Calculated properties

monoclinic PbMn$_{2}$I$_{6}$ in C2/m, #12 was studied in r2SCAN+D3(BJ), where its cell parameter a equals 18.36 Å, its unit-cell edge length b equals 4.240 Å and its unit-cell parameter c equals 8.775 Å.
Within r²SCAN, Rb2K2OBr2 in I4/mmm is found to have a cell parameter a of 5.182 Å and a unit-cell parameter c of 17.29 Å.
Within r²SCAN, Zn2SiO4 in I-42d is found to have a cell parameter a of 7.012 Å and a unit-cell parameter c of 6.442 Å. In the lab, it shows a = 7.007, c = 6.464 Å (diffraction structure refinement).
Ti$_{\mathrm{Lu}}$ in hexagonal LuCuO$_{2}$ in P6$_{3}$/mmc, #194 (1 of 8 replaced) was studied in r²SCAN, where its cell parameter a equals 3.386 Å, its unit-cell parameter c equals 11.38 Å and its relative variation of the volume per atom equals -2.379 %.